Task: estimate the r2SCAN+rVV10 result for ThTiBr<sub>4</sub>Cl<sub>4</sub> [I-4, tetragonal].
Answer: volume 31.1 Å³ per atom

Q: What does DFT (r2SCAN) give for LuZnSi [P-6m2, hexagonal]?
A: The volume is 18.4 Å³ per atom.

Q: What does r2SCAN+rVV10 give for ScInTe<sub>2</sub> [R-3m, rhombohedral]?
A: The volume is 30.1 Å³ per atom.

Q: What does DFT (r2SCAN) give for Sr<sub>7</sub>Ti<sub>9</sub>P<sub>4</sub>O<sub>16</sub> [P4/mmm, tetragonal]?
A: The volume is 13.9 Å³ per atom.

Q: What does vdW-DF-cx give for BaZnSnS<sub>4</sub> [I-4, tetragonal]?
A: The volume is 26.7 Å³ per atom.
In experiments on BaZnSnS4 (Fdd2), the volume is 26.78 Å³/atom (diffraction).

Q: What does DFT (r2SCAN) give for Li<sub>7</sub>NiMo<sub>2</sub>O<sub>10</sub> [P-1, triclinic]?
A: The volume is 8.8 Å³ per atom.

Task: estimate the DFT (LDA) result for Nb<sub>2</sub>Te [P4/mmm, tetragonal].
Answer: volume 20.6 Å³ per atom

Task: estimate the DFT (r2SCAN) result for VSiB [I4<sub>1</sub>/amd, tetragonal].
Answer: volume 9.9 Å³ per atom

Q: What does hybrid DFT (HSE06) give for Hg<sub>2</sub>SnSe<sub>4</sub> [Pc, monoclinic]?
A: The volume is 29.5 Å³ per atom.
When Hg2SnSe4 (I-4) is measured, the volume is 27.55 Å³/atom (diffraction).

Q: What does DFT (r2SCAN) give for Li<sub>2</sub>SrSn<sub>2</sub>Te<sub>4</sub> [R-3m, rhombohedral]?
A: The volume is 30.9 Å³ per atom.

Task: estimate the DFT (r2SCAN) result for RbPt4Ge3 [P4/mmm].
Answer: volume 21.1 Å³ per atom

Q: What does r2SCAN+rVV10 give for rubidium fluosilicate (Rb<sub>2</sub>SiF<sub>6</sub>) [Fm-3m, cubic]?
A: The volume is 15.9 Å³ per atom.

Task: estimate the DFT (r2SCAN) result for lithium metaplumbate (Li<sub>2</sub>PbO<sub>3</sub>) [C2/c, monoclinic].
Answer: volume 10.7 Å³ per atom

Task: estimate the DFT (PBEsol) result for TlPaO<sub>4</sub> [R-3m, rhombohedral].
Answer: volume 13.2 Å³ per atom

Q: What does r2SCAN+rVV10 give for Y<sub>2</sub>PtTe<sub>2</sub> [R-3m, rhombohedral]?
A: The volume is 31.0 Å³ per atom.

Task: estimate the DFT (r2SCAN) result for Ba<sub>2</sub>PdCd [Amm2, orthorhombic].
Answer: volume 36.1 Å³ per atom

Q: What does DFT (r2SCAN) give for Li<sub>6</sub>Mg<sub>2</sub>Si<sub>3</sub> [Immm, orthorhombic]?
A: The volume is 16.5 Å³ per atom.

Q: What does r2SCAN+rVV10 give for NiP<sub>8</sub> [Cm, monoclinic]?
A: The volume is 17.5 Å³ per atom.

Task: estimate the DFT (r2SCAN) result for Sc<sub>2</sub>Fe<sub>2</sub>Ge<sub>2</sub>C [C2/m, monoclinic].
Answer: volume 14.8 Å³ per atom

Task: estimate the DFT (r2SCAN) result for Sc(H2PO2)3 [R-3].
Answer: volume 11.5 Å³ per atom

Q: What does r2SCAN+rVV10 give for KAlAs<sub>2</sub>O<sub>7</sub> [P-1, triclinic]?
A: The volume is 13.2 Å³ per atom.
In experiments on it, the volume is 13.33 Å³/atom (293 K, diffraction).

Q: What does hybrid DFT (HSE06) give for In5Cr3O12 [I213]?
A: The volume is 11.8 Å³ per atom.

Q: What does DFT (r2SCAN) give for MgIn<sub>2</sub> [P-3m1, trigonal]?
A: The volume is 24.2 Å³ per atom.

Q: What does r2SCAN+rVV10 give for CaSnS<sub>3</sub> [R-3, rhombohedral]?
A: The volume is 23.7 Å³ per atom.